1. HfZrTi2Se8 (hafnium zirconium titanium selenide) [Pmm2]: HSEsol computed smallest direct gap 0.656 eV
2. B2AsSb [P3m1]: GGA-PBEsol (remark: without LO-TO splitting) top optical phonon 671 cm⁻¹
3. Al4NP3 [R3m], at the lattice parameters of Ga4NP3: GGA-PBE bulk modulus 85 GPa
4. InGa4 [P4/nbm]: GGA-PBEsol (remark: doubtful) lattice constant a 5.638 Å
5. Na6Se2O8FCl [Fm-3m]: SevenNet-l3i5 (machine-learned potential) energy of formation -1.6 eV per atom
6. thortveitite-type indium germanate, uniaxial [001] strain of +1%, laterally clamped: HSE06@PBE computed smallest direct gap 3.683 eV [lab value: unstrained In2Ge2O7 (C2/m): band gap 4.43 eV]
7. PbHfCSe [P3m1]: rev-vdW-DF2 energy of formation 0.0 eV per atom
8. IrNi3Si8 [P4/mmm]: MACE-MPA-0 (machine-learned potential) elastic constant C44 53.98 GPa, Poisson's ratio (Hill average) 0.376, longitudinal speed of sound in a polycrystal 6.267 km/s, transverse speed of sound in a polycrystal 2.797 km/s, elastic Debye temperature 389.9 K
9. ordered Sc0.75Ga0.25N [C2/m], at the lattice parameters of Sc3InN4: GGA-PBEsol hole mass (harmonic mean over directions) 0.446 m_e
10. 2H-silicon carbide, -0.75% (0001) biaxial strain: rSCAN volume 10 Å³ per atom [lab value: unstrained SiC (P63mc): volume 10.34 Å³/atom (diffraction)]
11. SnPtS4 (tin platinum sulfide) [P3m1], +1.6% (0001) biaxial strain: r2SCAN+D3(BJ) energy relative to the unstrained cell 6.402 meV/atom, mean in-plane stress, positive in tension 2.993 GPa
12. 2H-germanium, +2.4% [11-20]/[0001] shear strain: PET-MAD-S 1.6 (machine-learned potential) (remark: without LO-TO splitting) top optical phonon 290 cm⁻¹ [lab value: unstrained Ge (4-layer polytype, P63/mmc): highest zone-centre phonon 299 cm⁻¹ (powder, Raman)]
13. AlInN2 [Cm], -0.75% biaxial strain in the (001) plane: DFT-LDA hole mass (harmonic mean over directions) 0.410 m_e
14. Hf2TiMoSi4 (hafnium titanium molybdenum silicide) [Pmmm], at 12 GPa: r2SCAN meta-GGA volume 15 Å³ per atom
15. Na2CdPbO4 (sodium cadmium lead oxide) [I-4m2], at 3 GPa: HSE06@PBE computed smallest direct gap 2.609 eV
16. wurtzite gallium antimonide, at 2 GPa: GW (G₀W₀@PBE) computed band gap 0.6 eV [lab value: GaSb (P63mc): band gap 0.84 eV (nanostructure, monochromated valence EELS onset)]